## NaAlI₄ (sodium tetraiodoaluminate) (space group I-4, #82), Ga atom occupying an Al lattice site, 1 in 8
HSE06 hybrid DFT results
calculated largest spacing between adjacent energy levels near the Fermi level: 4.247 eV
calculated energy gap between occupied and unoccupied states: 4.247 eV

## CoNi2Zn (space group R-3m), (10-10) surface, 5.8 Å film
DFT-LDA results
remark: doubtful: it includes the strain energy of another functional's geometry
γ_surf: 2.74 J m-2

## ordered Mg₀.₇₅Zn₀.₂₅Pt (space group Fmmm, #69)
DFT (PBEsol) results
mean atomic volume: 14.9 Å³ per atom

## Y₂Cu₂Ga(100) surface (space group Immm, #71), 8.2 Å film
HSE06 hybrid DFT results
remark: doubtful: it includes the strain energy of another functional's geometry
γ_surf: 1.29 J m-2

## Nb2WMoSe8 (space group P3m1), Cr substituting for Nb (site 1 of 2), 1 in 8
r2SCAN+rVV10 results
density of states within about 0.4 eV of the Fermi energy: 0.200 states/eV per atom
spin polarisation in the vicinity of the Fermi level: -34.40 %
maximum local spin moment: 2.577 Bohr magnetons

## Y3GeTe2 (space group C2/m), (010) surface, 12.7 Å film
r2SCAN meta-GGA results
γ_surf: 1.40 J m-2

## ordered Ta₁.₅Nb₀.₅Se₁.₅S₁.₅ (space group Pm, #6)
DFT (PBEsol) results
bulk modulus: 96 GPa

## Sn₂Si₅ (space group C2/m, #12), neutral Sn monovacancy (next to 3 Si and 1 Sn), 42-atom cell, Sn-rich
DFT (PBEsol) results
remark: doubtful
formation enthalpy: 2.55 eV

## Cu₂SnS₂Se(110) surface (space group Cmc2₁, #36), 11.6 Å film
HSE06 hybrid DFT results
remark: doubtful: it includes the strain energy of another functional's geometry
γ_surf: 0.49 J m-2

## CaRhN (space group P4/mmm, #123)
BLYP results
density of states within about 0.2 eV of the Fermi energy: 0.443 states/eV per atom
⟨vF⟩: 6.303 10⁵ m/s

## NaCrSe₂ (space group P-3m1, #164), Mn atom occupying a Cr lattice site, 1 in 9
r2SCAN meta-GGA results
substitution energy E_sub: 0.53 eV

## Ga4AlN2AsP2 (space group Pm)
vdW-DF-C09 results
density of states within about 0.4 eV of the Fermi energy: 0.079 states/eV per atom

## TaRh₃, film, in (0001) orientation,, about 11 Å thick, with Cu for the outermost Rh
r2SCAN meta-GGA results
density of states within about 0.2 eV of the Fermi energy: 0.492 states/eV per atom

## Au₂AgZn₄(0001) surface (space group R-3m, #166), 20.7 Å film
MACE-MPA-0 (machine-learned potential) results
γ_surf: 0.71 J m-2

## HfTiMoSi₆ (space group P2, #3), neutral Si antisite on the Ti site, 36-atom cell
r2SCAN meta-GGA results
average outward relaxation of the first-neighbor shell around the defect: 0.055 Å
maximum host-atom displacement: 0.156 Å

## Hf₆NS (space group P-31c, #163), neutral N monovacancy, 32-atom cell, from the pure elements
PET-OMAD-S (machine-learned potential) results
formation enthalpy: 4.37 eV

## RuIr3 (space group Pm-3m), Fe substituting for Ir, 1 in 24
HSEsol results
remark: doubtful
net spin magnetisation per cell: 3.39 Bohr magnetons

## Ir₂Ni₅Ga (space group Fmmm, #69), Ge atom occupying a Ga lattice site, 1 in 4
TASK results
density of states within about 0.4 eV of the Fermi energy: 1.242 states/eV per atom

## rock-salt gallium telluride, I atom occupying a Te lattice site, 1 in 16
DFT (PBEsol) results
lattice parameter along the a axis: 5.826 Å
average distance from the dopant site to its 6 nearest neighbors: 3.014 Å
relative change in mean atomic volume: 1.052 %

## Cu2HgSnS4 (space group I-42m), Ni substituting for Cu, 1 in 8
DFT (PBEsol) results
substitution energy E_sub: 0.43 eV

## TaWN(10-10) surface (space group P31m, #157), 18.0 Å film
HSE06 hybrid DFT results
remark: doubtful: it includes the strain energy of another functional's geometry
γ_surf: 2.77 J m-2

## HC₂N₃ (space group Cmc2₁, #36)
DFT (PBEsol) results
lattice parameter along the a axis: 7.620 Å
b-axis length: 4.474 Å
c-axis length: 4.026 Å
experimental value: a = 7.618, b = 4.483, c = 4.038 Å (powder, synchrotron X-ray diffraction, on the paper's own axes)

## ordered Mg₀.₅Zn₀.₅O(100) surface (space group P-4m2, #115), 8.1 Å film
HISS results
E_vac − E_VBM: 7.13 eV

## Ga5Al2As2Sb5 (space group P1), neutral As-on-Sb antisite (site 2 of 5), 28-atom cell, from the pure elements
HSE06 hybrid DFT results
remark: doubtful: it includes the strain energy of another functional's geometry
formation enthalpy: -0.41 eV